DFT results

PBEsol predicts that FeCo [Cmmm] (+0.5% uniaxial strain along [001]) (remark: doubtful) has a magnetization M of 2.13 μB per atom. As measured, unstrained FeCo (Pm-3m) has a saturation moment per atom of 2.42 μB (ordered alloy).
PBEsol predicts that Pt3Cs2S2Se2 [Fmm2] (+3% uniaxial strain along [100]) (remark: without LO-TO splitting) has an ω_max(Γ) of 347 cm-1.
GFN1-xTB (tight binding) gives ordered W0.5Mo0.5Se2 [Pmmn] a computed E_gap of 1.26 eV. Experiment gives W0.5Mo0.5Se2 (monolayer, P63/mmc) an optical gap of 1.65 eV (monolayer, 12 K, photoluminescence).
LDA predicts that ordered GaSe0.5S0.5 [P-6m2] (remark: without LO-TO splitting) has an ω_max(Γ) of 356 cm-1. As measured, GaSe0.5S0.5 (alloy, layered hexagonal, P63/mmc) has a highest zone-centre phonon of 340 cm⁻¹ (Raman spectroscopy).